First-principles data

Ti2ZnPb (P4/mmm)
functional: DFT (LDA)
atomic volume: 16.8 Å³ per atom

Li$_{2}$AgAsS$_{4}$ (No. 121), +1.5% isotropic strain within the (100) plane
functional: PET-OMat-S (machine-learned potential)
atomic volume: 21.6 Å³ per atom

tetragonal HfO$_{2}$, -2.4% isotropic strain within the (100) plane
functional: PET-MAD-S 1.6+D3(BJ) (machine-learned potential)
energy relative to the unstrained structure: 13.31 meV atom⁻¹
direction-averaged in-plane stress σ$_{ip}$ (positive for tension): -8.553 GPa

ordered Zr$_{0.75}$Ti$_{0.25}$Si (No. 8)
functional: DFT-PBEsol
remark: doubtful: it relaxed to a cell whose proportions differ from the given one's by over 8%
formation energy from the elements: -0.95 eV atom⁻¹

CGe2Si2 (Imm2)
functional: DFT (r2SCAN)
min. optical phonon freq. at Γ (imag. as negative): 79.87 cm-1

BeSe (P-3m1)
functional: DFT (LDA)
atomic volume: 17.5 Å³ per atom

ScMgAu2 (P4/mmm)
functional: hybrid DFT (HSE06)
B$_{0}$: 89 GPa

C$_{5}$H$_{3}$ClN$_{2}$O$_{2}$ (No. 1), under 4 GPa pressure
functional: r2SCAN+D3(BJ)
atomic volume: 9.5 Å³ per atom
measured: C5H3ClN2O2 (P1) at ambient pressure: volume = 11.50 Å³/atom (100 K, diffraction)

ordered ZnS$_{0.25}$Se$_{0.5}$Te$_{0.25}$ (No. 38)
functional: DFT (r2SCAN)
remark: without LO-TO splitting
maximum zone-center phonon frequency (no LO-TO splitting): 280 cm-1

Zr$_{3}$Sc$_{3}$Ru$_{2}$Pt$_{4}$ (No. 139)
functional: MACE-MPA-0 (machine-learned potential)
atomic volume: 18.1 Å³ per atom

Sc2TeSe3 (P1), -4.5% biaxial strain in the (010) plane
functional: PET-OMat-S (machine-learned potential)
energy relative to the unstrained structure: 21.38 meV atom⁻¹
direction-averaged in-plane stress σ$_{ip}$ (positive for tension): -2.567 GPa

InAlPAs (P-4m2)
functional: PET-OMAD-S (machine-learned potential)
second-order elastic constant C$_{44}$: 42.07 GPa
Poisson's ratio (Voigt–Reuss–Hill average): 0.293
Vickers hardness (empirical model): 4.870 GPa
longitudinal wave velocity of the polycrystalline aggregate: 5.081 km/s
v$_{t}$ (polycrystal): 2.747 km/s
Debye temperature derived from elastic moduli: 316.2 K

NaScSe$_{2}$ (No. 122)
functional: DD-r2SCANH
calculated lowest direct bandgap: 4.505 eV

TaTiC$_{2}$ (No. 59)
functional: DFT (r2SCAN)
electron-phonon coupling parameter: 0.520
electron mean free path λ (300 K): 6.361 nm

ordered Ga$_{0.5}$Al$_{0.5}$BN$_{2}$ (No. 160), +1% isotropic strain within the (0001) plane
functional: PET-MAD-S 1.6 (machine-learned potential)
atomic volume: 8.5 Å³ per atom

Pt2Mo-type MoNi$_{2}$, -4.5% isotropic strain within the (001) plane
functional: r2SCAN-L
atomic volume: 11.7 Å³ per atom

BaMgPd$_{2}$Zn$_{2}$ (No. 164), -0.5% isotropic strain within the (11$\bar{2}$0) plane
functional: DFT (r2SCAN)
calculated E$_{g}$: 0.00 eV

MoTa$_{2}$V$_{3}$C$_{3}$ (No. 156)
functional: r2SCAN+SOC
electronic DOS in a window of about ±0.2 eV centered on the Fermi energy: 0.421 states/eV per atom

Al$_{2}$BN$_{2}$P (No. 44)
functional: MVS
electron effective mass: 0.33 m_0

BaP$_{2}$O$_{6}$ (No. 162)
functional: DFT (r2SCAN)
remark: without LO-TO splitting
maximum zone-center phonon frequency (no LO-TO splitting): 912 cm-1

TiSSe (No. 11)
functional: DFT (LDA)
calculated E$_{g}$: 0.00 eV

Sc$_{5}$YN$_{6}$ (No. 164)
functional: DFT (r2SCAN)
atomic volume: 12.0 Å³ per atom

Co$_{2}$NiAl (No. 123), -2% strain applied along the [110] axis
functional: HSE03
calculated E$_{g}$: 0.00 eV

Mg$_{4}$LaZn (No. 123)
functional: hybrid DFT (HSE06)
B$_{0}$: 38 GPa

Pt$_{3}$SiGe (No. 63)
functional: WC
calculated E$_{g}$: 0.00 eV

LaNi$_{2}$Ge$_{2}$ (No. 139)
functional: DFT (LDA)
atomic volume: 16.5 Å³ per atom

ilmenite-type ZnSnO$_{3}$ (No. 148)
functional: HSEsol
calculated lowest direct bandgap: 3.301 eV
measured: band gap = 3.7 eV (powder, optical absorption)

C5P4 (R3c)
functional: HSE06+D3(BJ)
calculated lowest direct bandgap: 3.553 eV

Li4Se3S (P3m1), +1.8% shear strain between [0001] and [11-20]
functional: hybrid DFT (HSE06)
mean nearest-neighbour distance: 2.499 Å
shortest Li–X distance (X in the first shell): 2.549 Å
distance from lithium to the furthest atom in its first coordination sphere: 2.785 Å

AuPt$_{3}$ (No. 47)
functional: hybrid DFT (HSE06)
remark: doubtful: it includes the strain energy of another functional's geometry
formation energy from the elements: 0.05 eV atom⁻¹

Sr$_{4}$AsBiO (No. 107)
functional: vdW-DF3-opt2
atomic volume: 29.4 Å³ per atom

Sc$_{2}$Te$_{3}$ (No. 148)
functional: hybrid DFT (HSE06)
calculated lowest direct bandgap: 1.126 eV